V3Al2B2 (Cmmm) was studied in r²SCAN, where its shear elastic modulus equals 118 GPa and its Young modulus equals 284 GPa.
Within HSE, SnV2O6 (No. 136) is found to have a theoretical E_g (direct) of 2.62 eV.
sodium metasilicate (No. 36) was studied in r²SCAN, where its formation energy from the elements equals -2.6 eV/atom. When Na2SiO3 (Cmc21) is measured, the formation enthalpy is -1554.9 kJ/mol (298 K).
Within r²SCAN, YNiBC (No. 129) is found to have a ρ of 5.88 g/cm³, an energy relative to competing phases of -23 meV per atom, a cohesive energy per atom of 6.24 eV/atom and a total DOS at the Fermi energy of 0.16 per eV per atom.
Within r2SCAN+rVV10, Fe2Zn (No. 164) is found to have an intermediate principal plasma energy normalized to the largest of 1, a fraction of incident solar radiation absorbed by a flat surface of 38 %, a T_vis (daylight, 10 nm thick film) of 26 %, a plasmonic quality factor −ε_1/ε_2 at 633 nm of 0.09, an optical reflectivity at a wavelength of 633 nm of 53 % and an absolute reflectance anisotropy between polarizations at 633 nm of 2 points.
Within r2SCAN+rVV10, K2TcBr6 (No. 225) is found to have a largest site-resolved magnetic moment of 2.20 Bohr magnetons, a saturation magnetization of 0.00 T and an energy by which FM order is favored over the best competing order of -16 meV per magnetic atom.
Within r2SCAN+rVV10, Ca2CuZn2P3 (No. 194) is found to have a shear elastic modulus of 54 GPa and a Young modulus of 132 GPa.
Within r2SCAN+rVV10, Y6MoO12 (No. 148) is found to have a magnetic moment per atom of 0.0 μB per atom.
Within r2SCAN+U, Mg3FeO4 (No. 12) is found to have a shear elastic modulus of 113 GPa and a Young modulus of 277 GPa.
Sc3SnB (No. 221) was studied in GGA-PBEsol, where its ρ(300 K) for 8 nm × 8 nm wire equals 118.4 μΩ cm.
NaPb4S5 (No. 71) was studied in r2SCAN+rVV10, where its formation energy from the elements equals -0.7 eV/atom.
Within perturbation theory (r2SCAN), Cd5Te4S (No. 82) (temperature: 600, bands: hse06, carriers: electrons, doping: 19) is found to have a high-frequency dielectric constant ε_∞ used in the AMSET calculation of 7.2.
TiNb2O6 (No. 31) was studied in HSEsol, where its theoretical VBM–CBM gap equals 1.3 eV.
AgHg2GaS4 (No. 121) was studied in Boltzmann equation in r2SCAN+rVV10, where its mean phonon Γ/ω (r2SCAN+vdW, 300 K) equals 10.8 %.
Within r2SCAN+U, NiTiTeO6 (No. 102) (temperature: 300) is found to have a four-phonon contribution to the total scattering rate of heat-carrying phonons at room temperature (BTE, r2SCAN+U) of 2.9 % and a MFP above which phonons contribute half of κ_L at room temperature from the Boltzmann transport equation with r²SCAN+U of 82.5 nm.
barium orthophosphate (No. 166) was studied in HSE, where its theoretical VBM–CBM gap equals 7.1 eV.
Fe5Co6Si (No. 71) was studied in r²SCAN, where its largest site-resolved magnetic moment equals 3.14 Bohr magnetons, its saturation magnetization equals 2.18 T, its magnitude of the spin polarization at the Fermi level equals 5 % and its energy by which FM order is favored over the best competing order equals 157 meV per magnetic atom.
Mn5OF11 (No. 1) was studied in Boltzmann equation in r2SCAN+U, where its wave-like tunneling fraction of the lattice thermal conductivity at room temperature from the Boltzmann transport equation with r2SCAN+U equals 32.73 % and its mean relative phonon linewidth at room temperature (r2SCAN+U) equals 5.0 %.
Within r2SCAN+rVV10, at 300 K with vibrations, Te4O9 (No. 148) is found to have an equilibrium volume at room temperature (r2SCAN + phonons) of 14.12 Å^3/atom. In experiments on it, the volume is 13.97 Å³/atom (diffraction).
Zn3Al2S6 (R3) was studied in HSE, where its theoretical E_g (direct) equals 3.71 eV, its ρ equals 3.17 g/cm³ and its energy relative to competing phases equals 30 meV per atom.
Hf5Bi4 (No. 193) was studied in r2SCAN+rVV10, where its formation energy from the elements equals -0.1 eV/atom.
CaAlGeH (P63mc) was studied in r²SCAN, where its magnetic moment per atom equals 0.0 μB per atom.
SnGeO4 (No. 152) was studied in r²SCAN, where its formation energy from the elements equals -1.6 eV/atom.
Within r²SCAN, LiCd7 (Fm-3m) is found to have a shear elastic modulus of 8 GPa and a Young modulus of 22 GPa.